First-principles data

PBEsol+DMFT at 600 K with a fixed double counting predicts that V2P [Pnma] has a share of the density of states projected onto magnetic ions at the poorer gap edge in dynamical mean-field theory (0 if there is no gap or a wide band sets it) of 0.0 %. DFT-r2SCAN predicts that HfAuGa [F-43m] has a formation enthalpy of -0.57 eV per atom. r²SCAN+rVV10 predicts that NiSbTe [P213] has a theoretical E_gap of 0.00 eV. r²SCAN+U predicts that Ba2MnTcO6 [R-3m] has a formation enthalpy of -2.52 eV per atom. DFT-HSE06 gives KHI2 [I4/mcm] a theoretical E_gap of 4.69 eV. DFT-r2SCAN predicts that CsAgF5 [P4/nmm] has a density of 4.23 g cm⁻³, an energy relative to competing phases of 31 meV/atom and a cohesive energy of 2.80 eV per atom. r²SCAN+rVV10 predicts that Co(IO3)3 [R3] has a magnetic moment of 0.00 Bohr magnetons per atom. r²SCAN+U gives Co2V2O7 [C2/m] a formation enthalpy of -1.82 eV per atom. DFT-PBE predicts that YSbO2S [P2/c] has a volume of 20.2 Å³ per atom. DFT-r2SCAN gives DyCuAs2 [P4/nmm] a formation enthalpy of -0.95 eV per atom. DFT-r2SCAN predicts that Fe2Hg3Se2 [I4/mmm] has a theoretical smallest valence-to-conduction band separation at the same k-point of 0.54 eV. the Hubbard-I limit (on PBEsol, with multiplets scaled to measurement) gives Yb2O2S [P-3m1] an E_CT (VB → 4f) of 3.6 eV and a lanthanide valence in the Hubbard-I approximation of 3. DFT-HSE06 gives Cu4SiAs3P5 [P-1] a formation enthalpy of -0.13 eV per atom. HSEsol predicts that Li2BaTe2 [I4/mmm] has a formation enthalpy of -1.49 eV per atom. DFT-r2SCAN gives Ba3InS4Cl [I4/mcm] a formation enthalpy of -2.11 eV per atom. DFT-HSE06 gives TlScS2 [P63/mmc] a theoretical E_gap of 1.43 eV. Experimentally, it has a band gap of 1.51 eV (optical). DFT-r2SCAN predicts that HfMnFeIn [F-43m] has a formation enthalpy of -0.06 eV per atom. DFT-HSE06 gives ordered Cs0.5Li0.5AsO3 [P1] a theoretical smallest valence-to-conduction band separation at the same k-point of 5.45 eV. DFT-PBE predicts that La2YGa4Cl [I4/mcm] has a volume of 22.9 Å³ per atom. DFT-PBE predicts that Fe3B [I-42m] has a formation enthalpy of -0.21 eV per atom. HSEsol predicts that Rb2AgInCl6 double perovskite [Fm-3m] has a theoretical E_gap of 2.29 eV. HSE06+D3 gives CONBr [Cmc21] a theoretical E_gap of 4.21 eV. r²SCAN+U predicts that monoclinic WO2 [P21/c] has a degree of spin polarisation of a current flowing in the best direction of 0.0 %, a max. AM spin splitting of 0.00 eV, a mean altermagnetic band splitting of 0.000 eV and a stabilization energy of the best altermagnetic state over the best non-altermagnetic state of -218.7 meV per magnetic atom. DFT-HSE06 gives NaAlTiO4 [P-6] a theoretical E_gap of 3.90 eV. r²SCAN+D4 gives P2O2NH7 [P1] a density of 1.40 g cm⁻³ and an energy relative to competing phases of 105 meV/atom. DFT-HSE06 predicts that double perovskite Ba2LuTaO6 has a theoretical smallest valence-to-conduction band separation at the same k-point of 5.07 eV, a density of 8.19 g cm⁻³ and an energy relative to competing phases of -89 meV/atom. r²SCAN+U predicts that Mn5O4F2 [P-4m2] has a volume of 13.2 Å³ per atom. r²SCAN+rVV10 predicts that RbAuBr3 [C2/m] has a volume of 32.5 Å³ per atom. Experiment gives it a volume of 33.93 Å³/atom (diffraction). DFT-r2SCAN predicts that GdSc2B6 [C2/m] has a volume of 10.9 Å³ per atom. DFT-r2SCAN predicts that NbRh2Zn [Fm-3m] has a formation enthalpy of -0.54 eV per atom. DFT-r2SCAN gives wurtzite-derived Zn2PN3 a theoretical E_gap of 3.12 eV. Measurements on it find a band gap of 3.7 eV (powder, diffuse reflectance). DFT-PBE predicts that NiBe [Pm-3m] has a density of 6.31 g cm⁻³, an energy relative to competing phases of -148 meV/atom, a cohesive energy of 4.71 eV per atom and a DOS at E_F of 0.54 per eV per atom. In experiments on it, the density is 6.252 g/cm³ (X-ray density).